| Formula | Symmetry | System | Method | Remark | Result | measured |
|---|---|---|---|---|---|---|
| Ti2Mo2CN3 | P3m1 | - | rSCAN | doubtful | density of electronic states g(E) within roughly 0.2 eV on either side of the Fermi level 0.396 states/eV per atom; spin polarization near EF -30.49 %; largest local magnetic moment (spin contribution) 0.562 Bohr magnetons | - |
| TiTa | Cmmm, No. 65 | -2.4% strain along the [100] axis, no transverse cell relaxation | EAM (force field) | - | strain energy 5.422 meV/atom; uniaxial stress (+ tensile, − compressive) -4.073 GPa | - |
| Lu2InGaO6 | P-6m2, No. 187 | - | DFT-r2SCAN | doubtful: it includes the strain energy of another functional's geometry | formation enthalpy -2.86 eV atom⁻¹ | - |
| GeSi2O6 | C222 | +0.8% uniaxial strain along [100] | DFT-PBE | - | first-shell Si bond distance (max.) 1.628 Å; average transverse strain -0.279 % | - |
| W5Mo2 | Fmmm | +2.25% biaxial strain in the (100) plane | DFT-PBE | - | first-shell W bond distance (max.) 2.787 Å; lattice strain perpendicular to the (100) planes -1.430 % | - |
| LaReSbBi | I4/mmm, No. 139 | - | WC | - | density of electronic states g(E) within roughly 0.2 eV on either side of the Fermi level 0.770 states/eV per atom | - |
| Tl2AuInCl6 | P-3m1 | - | DFT-HSE06 | - | computed band gap Eg 3.46 eV | - |
| MgZn3O4 | Cm | +1% uniaxial strain along [001] | DFT-PBE | - | first-shell Mg bond distance (max.) 1.998 Å; average transverse strain -0.348 % | - |
| CsKPtF6 | F-43m, No. 216 | - | PET-OMAD-S+D3(BJ) (machine-learned potential) | without LO-TO splitting | highest optical phonon frequency at Γ 573 cm-1 | - |
| phenacite-type Ge3N4 | - | biaxial ε∥ = +1%, (0001) plane | DFT-PBEsol | - | a 8.137 Å; c-axis length 3.071 Å; theoretical density 5.166 g/cm3; average nearest-neighbor distance 1.845 Å; distance from germanium to the closest atom in its first coordination shell 1.844 Å; first-shell Ge bond distance (max.) 1.862 Å | unstrained Ge3N4 (P63/m): a = 8.038, c = 3.074 Å (powder); unstrained Ge3N4 (rhombohedral, R-3): density = 5.25 g/cm³ (pycnometry) |
| InGa3Al2P6 | P-4m2, No. 115 | biaxial ε∥ = -2%, (110) plane | GFN1-xTB (tight binding) | - | strain energy 6.056 meV/atom; mean in-plane normal stress in the tension-positive convention -2.215 GPa | - |
| In2GaAs2Sb | P-3m1, No. 164 | biaxial ε∥ = -0.8%, (0001) plane | DFT-PBE | - | lowest zone-center optical phonon frequency (negative if imaginary) 52.47 cm-1 | - |
| Pb2TiNbO6 | P4/mmm, No. 123 | - | SevenNet-l3i5 (machine-learned potential) | without LO-TO splitting | highest optical phonon frequency at Γ 547 cm-1 | - |
| GdCo9Ge4 | I4/mcm, No. 140 | - | PBE+U | - | a 7.864 Å; c-axis length 11.80 Å | - |
| B2 MgGd | Pm-3m | - | DFT-PBEsol | - | bulk modulus B 40 GPa | - |
| 1T-SnSe2 | - | - | GW (G0W0 from LDA) | - | computed band gap Eg 0.68 eV | band gap = 1.0 eV (1T layered hexagonal (trigonal), optical absorption) |